r2SCAN+U run on FeRu(BO3)2 [R-3, No. 148] finished: magnetic moment = 0.4 μB/atom
r2SCAN run on CuIn2WO4 [P21/c, No. 14] finished: magnetic moment = 0.0 μB/atom
PBEsol run on LiSc2GaH2 [P63/mmc, No. 194] finished: magnetic moment = 0.0 μB/atom
r2SCAN+U run on Cu2NiF8 [P21, No. 4] finished: magnetic moment = 0.0 μB/atom
r2SCAN run on GaMo3N5 [P21/m] finished: magnetic moment = 0.0 μB/atom
r2SCAN run on BaMgSn2Se6 [P-62m, No. 189] finished: magnetic moment = 0.0 μB/atom
r2SCAN run on Ge2ON2 [Pnma] finished: magnetic moment = 0.0 μB/atom
r2SCAN run on Li2Ti3Sb2Te2 [P-3m1, No. 164] finished: magnetic moment = 0.0 μB/atom
r2SCAN+rVV10 run on NbCo3P2 [P21/m] finished: magnetic moment = 0.3 μB/atom
HSE06 run on LiSi2N3 [Pbcn, No. 60] finished: magnetic moment = 0.0 μB/atom
r2SCAN+rVV10 run on V2MnCo3 [P-3m1] finished: magnetic moment = 1.3 μB/atom
r2SCAN run on K4(SeS)(CO3) [P3m1] finished: magnetic moment = 0.0 μB/atom
r2SCAN run on BaRuF6 [R-3, No. 148] (remark: the magnetic order is undecided) finished: magnetic moment = 0.2 μB/atom
r2SCAN run on Mg3VO4 [Pm-3m, No. 221] finished: magnetic moment = 0.0 μB/atom
r2SCAN+U run on Sr2CrOsO6 [P4/nnc, No. 126] finished: magnetic moment = 0.0 μB/atom [experiment: Sr2CrOsO6 (R-3): saturation moment per atom = 0.022 μB (polycrystal, 4.5 K, vibrating-sample magnetometry up to 35 T)]
r2SCAN+U run on Fe9Ti3O16 [C2, No. 5] finished: magnetic moment = 1.0 μB/atom
r2SCAN run on SrGaS3 [P21/c] finished: magnetic moment = 0.0 μB/atom
r2SCAN run on Ta3Ru5 [Pbam, No. 55] finished: magnetic moment = 0.0 μB/atom
r2SCAN run on TiMo2N4 [Pnnm] finished: magnetic moment = 0.0 μB/atom
r2SCAN run on BaRuI6 [P-1] finished: magnetic moment = 0.0 μB/atom
r2SCAN run on Ca2Ru3Ir2B4 [Fmmm] finished: magnetic moment = 0.0 μB/atom
SCAN run on AlPO4 [I-4, No. 82] finished: magnetic moment = 0.0 μB/atom
r2SCAN run on Sr3Tm2Si5 [Cmcm, No. 63] (remark: 4f moments left out) finished: magnetic moment = 0.0 μB/atom
r2SCAN run on CoVWN4 [P3m1, No. 156] finished: magnetic moment = 0.0 μB/atom
r2SCAN+rVV10 run on GaGeF7 [P42/mmc, No. 131] finished: magnetic moment = 0.0 μB/atom
r2SCAN+rVV10 run on HfZrSnO5 [P21/c, No. 14] finished: magnetic moment = 0.0 μB/atom
r2SCAN run on GaRhF6 [R-3, No. 148] finished: magnetic moment = 0.0 μB/atom
r2SCAN+rVV10 run on BiFeMoSbO7 [Cc, No. 9] finished: magnetic moment = 0.0 μB/atom
r2SCAN run on Ag3InGeO5 [Cmcm] finished: magnetic moment = 0.0 μB/atom
r2SCAN+U run on CdFe2Mo2O10 [P21/c] finished: magnetic moment = 0.0 μB/atom
r2SCAN run on NaAg5In2Ge2O10 [C2/m] finished: magnetic moment = 0.0 μB/atom
r2SCAN run on Ba4LaTi5H6O9 [R3m, No. 160] finished: magnetic moment = 0.0 μB/atom